Calculated properties

MgTe [P63mc, #186]; DFT-PBEsol; calculated smallest direct gap 2.230 eV; vs experiment: MgTe (F-43m): band gap = 3.5 eV (quoted in the Experimental column of Table 1)
Li2CdZnP2 [R3m, #160], -3% uniaxial strain along [1-100]; HSE06@PBE; calculated smallest direct gap 1.567 eV
ordered Al0.5In1.5O3 [R3, #146], -0.8% biaxial strain in the (0001) plane; HSE03; calculated smallest direct gap 3.059 eV
K2Sn2Se5 [C2/c, #15], +2% biaxial strain in the (010) plane; PBE0@PBE; calculated smallest direct gap 2.423 eV
ordered Ge1.5Si1.5N4 [R3, #146], +1% uniaxial strain along [0001]; DFT-PBE; calculated smallest direct gap 2.838 eV
Li2AgSb [Cmcm, #63]; HSE06@PBE; calculated smallest direct gap 0.578 eV
MoSSe [P-6m2, #187], -2.4% biaxial strain in the (0001) plane; DFT (LDA); calculated smallest direct gap 1.214 eV
Sn3GeSi2N8 [Pm, #6], +1.5% biaxial strain in the (001) plane; HSE06@PBE; calculated smallest direct gap 2.715 eV
ordered MgSe0.25Te0.75 [P-4m2, #115]; DFT-PBEsol; calculated smallest direct gap 2.110 eV
ZnTiO3 [R-3c, #167]; optB88-vdW; calculated smallest direct gap 2.490 eV; vs experiment: ZnTiO3 (R-3): band gap = 3.1 eV
CdHgZn2Se4 [P3m1, #156]; DFT-PBEsol (remark: doubtful: the gap is so narrow that the bands may be crossed or inverted); calculated smallest direct gap 0.135 eV
wurtzite ZnS; PBE0@PBE; calculated smallest direct gap 3.958 eV; vs experiment: band gap = 3.91 eV (2H, 2 K, gap at Gamma)
ordered Hf0.5Ti0.5O2 [P-4m2, #115], on the lattice of HfZrO4; DFT-HSE06; calculated smallest direct gap 3.775 eV
Rb2PbSnCl6 [P4/mmm, #123]; HSE06@PBE; calculated smallest direct gap 1.937 eV
FeTeSe [Pmn21, #31], -0.75% uniaxial strain along [010]; AM05; calculated smallest direct gap 0.531 eV
HfSiO4 [Cmmm, #65]; DFT (LDA); calculated smallest direct gap 1.761 eV
Ag2O3 [Fdd2, #43], -1.5% uniaxial strain along [001]; GLLB-SC; calculated smallest direct gap 1.475 eV
MgPb3Se2Te2 [P3m1, #156]; DFT-HSE06; calculated smallest direct gap 1.465 eV
AlP [F-43m, #216], on the lattice of AlAs; PBE0; calculated smallest direct gap 4.025 eV; vs experiment: unstrained AlP (F-43m): smallest direct gap = 3.56 eV (300 K)
tetragonal Ru2Si3; DFT-HSE06; calculated smallest direct gap 0.925 eV; vs experiment: band gap = 0.44 eV (tetragonal, high-temperature phase, above 1200 K, high-temperature resistivity)
ordered Mg0.2Cd0.8Se [I-4m2, #119], +1% uniaxial strain along [110]; DFT-PBEsol; calculated smallest direct gap 0.789 eV
SrZrO3 [Imma], +3.6% shear strain between [010] and [001]; DFT-PBEsol; calculated smallest direct gap 3.628 eV
BiSbSe3 [Cc, #9]; HSE06@PBE; calculated smallest direct gap 1.609 eV
Ga2AlP3 [I-4m2, #119], +2% biaxial strain in the (110) plane; HSE06@PBE; calculated smallest direct gap 2.510 eV
WSe2, two-dimensional crystal; DFT (LDA); calculated smallest direct gap 1.746 eV
CoGa2O4 [Fd-3m, #227], +2% uniaxial strain along [110]; DFT-PBE; calculated smallest direct gap 0.927 eV
InGaO3 [Cm, #8], +3% uniaxial strain along [001]; DFT-PBEsol; calculated smallest direct gap 1.199 eV; vs experiment: unstrained InGaO3 (β-Ga2O3 type, C2/m): band gap = 3.3 eV (approximate)
CuPt-ordered GaP0.5As0.5, +1.5% uniaxial strain along [11-20], other dimensions held; HSE06@PBE; calculated smallest direct gap 1.347 eV; vs experiment: GaP0.5As0.5 (alloy, F-43m): smallest direct gap = 2.04 eV (polycrystal, 1e+17 carriers per cm³, 300 K, electroreflectance)
Al4P3N [Amm2, #38]; DFT-HSE06; calculated smallest direct gap 0.424 eV
Hf2N2S [P63/mmc, #194]; DFT-PBE; calculated smallest direct gap 2.022 eV
MgI2 [R-3m], -2.4% biaxial strain in the (0001) plane, other dimensions held; DFT (LDA); calculated smallest direct gap 3.467 eV
SnMoS4 [P-6m2], -2% biaxial strain in the (0001) plane; DFT (LDA) (remark: doubtful: the gap is so narrow that the bands may be crossed or inverted); calculated smallest direct gap 1.067 eV